Experiment gives unstrained AlAs (zinc blende, F-43m) a highest zone-centre phonon of 363 cm⁻¹ (Raman). Within DFT (LDA), wurtzite aluminum arsenide ((0001) biaxial strain, ε = +3%) (remark: without LO-TO splitting) is found to have a maximum zone-center phonon frequency (no LO-TO splitting) of 351 1/cm.
Within DFT-PBE, YAl3B2N6 (P3m1) is found to have a m_e* of 1.57 m0.
Within DFT-PBE, Ca2CuNiO6 (P4/mmm) (remark: doubtful) is found to have a largest single-site spin moment (m_max) of 0.262 μ_B.
Within DFT-r2SCAN, Fe4PbMn3O12 (Immm) is found to have a largest single-site spin moment (m_max) of 3.970 μ_B.
Within DFT-PBEsol, Co3PdSi4 (R3) ((10-10) biaxial strain, ε = -2%) is found to have a V/N of 11.1 A^3/atom.
Within MACE-MPA-0 (machine-learned potential), In4SiO8 (C2/m) (at 4.5 GPa) is found to have a V/N of 12.8 A^3/atom.
Within DFT-PBEsol, tiemannite (mercury selenide) (+1.5% (001) biaxial strain, out-of-plane dimension fixed) is found to have a lowest ω_opt(Γ) (< 0 if imaginary) of 115.1 1/cm.
Within DFT (LDA), ABW-type CsAlSiO4 is found to have a computed E_g of 5.00 eV.
Within DFT-PBEsol, In5Al2PAs6 (Imm2) ((001) biaxial strain, ε = -1.5%) is found to have a unit cell dimension a of 4.140 Å, a unit cell dimension b of 4.140 Å, a c lattice constant of 42.20 Å, a mass per unit volume of 5.088 g/cc, an average nearest-neighbor distance of 2.546 Å and a shortest center-to-vertex distance in the P coordination polyhedron of 2.544 Å.
Ge2Ga2S5 (P-3m1) was studied in DFT (LDA), where its DOS within ~0.2 eV of E_F equals 0.133 states/eV per atom.
Within DFT (LDA), tungsten phosphide (I41md) (using the TaP cell parameters) (remark: doubtful: differences from other cells or methods may come from unequal k-meshes, smearings or other settings) is found to have a VRH shear modulus G of 104.3 GPa, a VRH-averaged elastic modulus E of 264.2 GPa, a c11 of 329.0 GPa, a c12 of 135.8 GPa, a c13 of 125.3 GPa and a c33 of 272.9 GPa.
Measurements on Mo3Pt (Pm-3n) find a volume of 15.50 Å³/atom (diffraction). A15 Mo3Pt was studied in PET-OMat-S (machine-learned potential), where its V/N equals 15.7 A^3/atom.
InAlO3 (R3c) was studied in MACE-MPA-0 (machine-learned potential), where its VRH shear modulus G equals 91.25 GPa, its VRH-averaged elastic modulus E equals 231.6 GPa, its c11 equals 344.3 GPa, its c12 equals 148.2 GPa, its c13 equals 84.69 GPa and its c33 equals 231.4 GPa.
boron subphosphide (R-3m) ((10-10) biaxial strain, ε = +2%) was studied in CHGNet 0.3.0 (machine-learned potential), where its V/N equals 9.0 A^3/atom.
A nanosheet of MoSSe was studied in DFT-HSE06 (remark: doubtful), where its E_vac − E_F equals 5.11 eV.
MnIn2O4 (Fd-3m) (+1.5% (001) biaxial strain, out-of-plane dimension fixed) was studied in DFT-PBE, where its lowest ω_opt(Γ) (< 0 if imaginary) equals 79.17 1/cm.
Experimentally, BN (F-43m) has a volume of 5.91 Å³/atom (diffraction). Within DFT-PBEsol, w-boron nitride is found to have a V/N of 5.9 A^3/atom.
Within DFT-PBE, TiRuIrAl (P4mm) is found to have a formation energy per atom of -0.90 eV per atom.
Within r2SCAN+rVV10, HfPtSe4 (P2/m) (remark: doubtful: it includes the strain energy of another functional's geometry) is found to have a formation energy per atom of -0.91 eV per atom.
AlBN2 (P3m1) was studied in PET-MAD-S 1.6 (machine-learned potential), where its V/N equals 8.2 A^3/atom.
Within PET-OMat-S (machine-learned potential), SnSi4C5 (R3m) is found to have a formation energy per atom of 0.06 eV per atom.
Zr2NTe (Pmm2) was studied in DFT-PBE, where its unit cell dimension a equals 3.284 Å, its unit cell dimension b equals 3.434 Å, its c lattice constant equals 6.555 Å, its mass per unit volume equals 7.280 g/cc, its average nearest-neighbor distance equals 2.533 Å and its shortest center-to-vertex distance in the Zr coordination polyhedron equals 2.374 Å.
Within SevenNet-l3i5 (machine-learned potential), SnSrTi2O6 (Amm2) is found to have a formation energy per atom of -2.70 eV per atom.
Experimentally, LiNbO3 (R3c) has an optical gap of 3.91 eV (UV absorption edge at an absorption coefficient of 20 cm-1). ferroelectric lithium niobate was studied in HSE06@PBE, where its computed E_g equals 5.45 eV.
ZrSnS4 (P-4m2) (at 4 GPa) was studied in DFT-PBEsol, where its unit cell dimension a equals 4.301 Å, its c lattice constant equals 6.514 Å, its mass per unit volume equals 4.661 g/cc, its average nearest-neighbor distance equals 2.490 Å, its shortest center-to-vertex distance in the Sn coordination polyhedron equals 2.519 Å and its longest Sn–neighbour distance in the first coordination sphere equals 2.519 Å.
YPb3 (Pm-3m) was studied in DFT-r2SCAN (remark: without LO-TO splitting), where its maximum zone-center phonon frequency (no LO-TO splitting) equals 119 1/cm.
In the lab, WSi2 (I4/mmm) shows a highest zone-centre phonon of 450 cm⁻¹ (film, Raman scattering). Within MACE-MPA-0 (machine-learned potential), C11b tungsten disilicide (-1.5% (100) biaxial strain, out-of-plane dimension fixed) (remark: without LO-TO splitting) is found to have a maximum zone-center phonon frequency (no LO-TO splitting) of 435 1/cm.
Experimentally, unstrained AlCu (C2/m) has a volume of 14.03 Å³/atom (diffraction). AlCu (P-6m2) (-1% [1-100] uniaxial strain) was studied in DFT-PBEsol, where its V/N equals 13.3 A^3/atom.
Ga2InB3As6 (P3m1) was studied in DFT (LDA), where its formation energy per atom equals 0.22 eV per atom.
Within PET-OMat-S (machine-learned potential), Ca2TiTaO6 (P4/mmm) (under an applied pressure of 12 GPa) is found to have a V/N of 11.8 A^3/atom.
GeSi5C5Sn (P3m1) ((0001) biaxial strain, ε = -0.5%) was studied in GFN1-xTB (tight binding), where its V/N equals 12.9 A^3/atom.
Within DFT-r2SCAN, SmMn2Si2 (I4/mmm) ((001) biaxial strain, ε = -2%) is found to have a DOS within ~0.2 eV of E_F of 1.292 states/eV per atom, a spin polarisation in the vicinity of the Fermi level of 43.04 % and a largest single-site spin moment (m_max) of 5.340 μ_B.